crystal, space group, system, theory, remark, result, measured
InAlO3, -, sheet, PBEsol, doubtful, conduction band minimum below the vacuum level 7.2 eV, -
Al (aluminum), -, P = 16 GPa, r²SCAN, -, density of states within about 0.2 eV of the Fermi energy 0.300 states/eV per atom; mean magnitude of the group velocity on the Fermi surface 16.05 10⁵ m/s; Drude plasma energy ħω_p averaged over directions 12.57 eV; ρ0λ averaged over transport directions 5.474 10⁻¹⁶ Ω m², "Al (Fm-3m) at ambient pressure: plasma energy = 15.2 eV (from fit of measured dielectric function to free-electron model, optical), product of resistivity and mean free path = 7.6 10⁻¹⁶ Ω m² (single crystal, by Fuchs' model, residual resistivity against thickness)"
Ga2AlBN4, P3m1, at 2 GPa, PBEsol, -, atomic volume 10 Å^3/atom, -
VMnNi6, #25, -, PW91, doubtful: it includes the strain energy of another functional's geometry, ΔHf -0.2 eV atom⁻¹, -
MoO2, -, sheet, PBEsol, -, calculated VBM–CBM gap 1.0 eV, -
CuCo2Ni, #166, -, PET-OMat-S (machine-learned potential), -, Voigt–Reuss–Hill shear modulus 80.57 GPa; VRH-averaged elastic modulus E 211.2 GPa; elastic tensor component C11 331.9 GPa; elastic tensor component C12 140.1 GPa; elastic tensor component C13 98.38 GPa; elastic tensor component C33 337.6 GPa, -
monteponite (cadmium oxide), -, -, PBE, -, density of states within about 0.2 eV of the Fermi energy 0.040 states/eV per atom, -
AlPb2NbO6, #25, -, r²SCAN, -, hole effective mass mh* harmonically averaged over directions 0.514 m0, -
rutile TiO2, P42/mnm, +0.75% biaxial strain in the (001) plane, PBE0, -, calculated Eg^dir 4.024 eV, "unstrained TiO2 (rutile, P42/mnm): smallest direct gap = 3.2 eV"
GaAl3B2N6, #156, P = 12 GPa, HSE06@PBE, -, calculated VBM–CBM gap 5.2 eV, -
MgZn3Se2Te2, #156, -, PBEsol, -, atomic volume 26 Å^3/atom, -
MgZnO2, #6, (001) in-plane biaxial strain of -0.5%, PBE, -, unit cell dimension a 5.233 angstrom; lattice constant b 3.025 angstrom; unit-cell parameter c 7.448 angstrom; density 5.142 g/cm3; average nearest-neighbor distance ⟨dNN⟩ 2.124 angstrom; minimum first-shell coordination distance d_min of O 2.104 angstrom, -
TiS2, P63/mmc, -, r2SCAN+rVV10, -, frequency of the lowest Γ-point optical mode (negative values denote imaginary frequencies) 24.92 cm⁻¹, -
PtNi3SiGe3, #6, sheared by +3% between the [100] and [010] axes, PBE, -, average nearest-neighbor distance ⟨dNN⟩ 2.368 angstrom; minimum first-shell coordination distance d_min of Si 2.321 angstrom; largest Si–ligand distance in the first coordination shell 2.854 angstrom, -
Mg2ZnO3, #164, (0001) in-plane biaxial strain of +1%, PBE+D3(BJ), -, "hole effective mass mh* harmonically averaged over directions 1.114 m0; strain energy 2.011 meV per atom; average in-plane normal stress (+ tensile, − compressive) 3.517 GPa", -
TiC (titanium carbide), #186, -, PBE, -, density of states within about 0.2 eV of the Fermi energy 0.125 states/eV per atom, -
TiSiO4 (titanium orthosilicate), #26, -, MACE-MPA-0 (machine-learned potential), -, bulk modulus K 13 GPa, -
Ag2AuAl, #156, P = 2.5 GPa, r²SCAN, -, unit cell dimension a 2.941 angstrom; unit-cell parameter c 8.835 angstrom; density 11.03 g/cm3; average nearest-neighbor distance ⟨dNN⟩ 2.719 angstrom; avg. NN distance at the Au site (12 neighbors) 2.860 angstrom, -
GeSiO4, #4, (001) in-plane biaxial strain of +1.6%, PBEsol, -, calculated VBM–CBM gap 4.1 eV, -
LiPdGa2, #225, (001) in-plane biaxial strain of +2.4%, PBEsol, -, density 7.324 g/cm3; average nearest-neighbor distance ⟨dNN⟩ 2.652 angstrom; minimum first-shell coordination distance d_min of Pd 2.652 angstrom; largest Pd–ligand distance in the first coordination shell 2.652 angstrom; (001) out-of-plane strain -3.350 %, -
Bi2CoAlO6, #123, -, PBE, doubtful, density of states within about 0.2 eV of the Fermi energy 0.170 states/eV per atom; spin polarization ratio near the Fermi energy -5.89 %; largest on-site spin moment 0.122 μB, -
Sc2InAl2N5, #15, -, r²SCAN, -, energy relative to the Imm2 ordering with 37% unlike pairs 4.308 meV per atom, -
VAlO3, #161, ferromagnetic, PBE, -, largest on-site spin moment 1.519 μB, -
RuCo2TiSi8, #123, -, SCAN, -, calculated VBM–CBM gap 0.0 eV, -
Na3BrI2, #164, (0001) in-plane biaxial strain of +2%, PBEsol, -, "strain energy 2.112 meV per atom; average in-plane normal stress (+ tensile, − compressive) 0.548 GPa", -
RbLi2Sb, #225, -, PBE+D4, -, hole effective mass mh* harmonically averaged over directions 0.222 m0; Voigt–Reuss–Hill shear modulus 5.81 GPa; VRH-averaged elastic modulus E 16.16 GPa; elastic tensor component C11 59.75 GPa; elastic tensor component C12 6.89 GPa, -
BAs (boron arsenide), -, sheet, PBE+D3(BJ), -, in-plane ⟨Y2D⟩ 117.7 N/m, -
MoSeO4, #10, P = 7.5 GPa, PBEsol, -, net magnetic moment μ 0.0 μB/atom, -
HfZrNbN3, #107, (110) in-plane biaxial strain of +2%, rSCAN, "doubtful: the average over energy may be far from the value at the Fermi level itself, and can even change the other way", density of states within about 0.2 eV of the Fermi energy 0.324 states/eV per atom, -
MgZn4O5, #160, +3% biaxial (0001) strain at constant perpendicular cell length, PBEsol, -, "hole effective mass mh* harmonically averaged over directions 0.539 m0; strain energy 22.38 meV per atom; average in-plane normal stress (+ tensile, − compressive) 9.449 GPa", -
MoSiC2, #156, P = 8 GPa, PET-MAD-S 1.6 (machine-learned potential), -, atomic volume 11 Å^3/atom, -
MnPS3, C2/m, -, PBE, -, largest on-site spin moment 4.131 μB, "ordered moment = 4.43 μB (for Mn, by neutron diffraction)"